At the HSE06 level, Mn13O16(PO4)2 [I4122] shows a calculated band gap of 1.66 eV. Experiment gives Mn (P4132) a volume of 12.59 Å³/atom (diffraction). At the r2SCAN level, Mn [P4132] shows a volume of 14.3 Å³ per atom. According to r2SCAN linear response, Monte Carlo, Fe4Rh3Pd [#229] (transition: Curie) has a Curie temperature by linear response of 670 K. At the r2SCAN level, LaW2N3 [#139] shows a volume of 14.0 Å³ per atom. According to r2SCAN+rVV10, CdBr2Cl3 [#2] has a formation energy of -0.70 eV per atom. According to r2SCAN, LaYGa2O6 [P31m] has a density of 5.85 g/cm³, an energy above competing phases of 115 meV/atom and a cohesive energy of 5.97 eV/atom. According to r2SCAN+U, Y2TiVO6 [#14] has a density of 5.39 g/cm³ and an energy above competing phases of -13 meV/atom. According to r2SCAN, Cr3Fe3Si2P [#189] has a bulk modulus of 157 GPa. At the r2SCAN level, MnIr3Sn2 [C2/m] shows a magnetic moment of 0.00 μB per atom. At the r2SCAN+U level, MgTi3O4 [Cm] shows a density of 4.48 g/cm³, an energy above competing phases of 62 meV/atom and a states at Fermi level of 0.06 per eV per atom. At the r2SCAN level, TcTe2O6 [#108] shows a shear modulus of 36 GPa and a Young's modulus of 88 GPa. At the r2SCAN level, Co4Al [#87] shows a formation energy of -0.12 eV per atom. At the r2SCAN level, K2Si2B6O [R-3m] shows a volume of 12.8 Å³ per atom. At the r2SCAN level, the (112) facet of Mn4OsIr2Ga [#139] shows a surface energy of 2.29 J/m². According to r2SCAN, Cu2VO5 [P-1] (no spin) has a density of 4.61 g/cm³, a cohesive energy of 4.77 eV/atom and a states at Fermi level of 0.444 per eV per atom. Experiment gives LiBr (Fm-3m) a bulk modulus of 23.8 GPa. At the r2SCAN level, LiBr [F-43m] shows a bulk modulus of 21 GPa.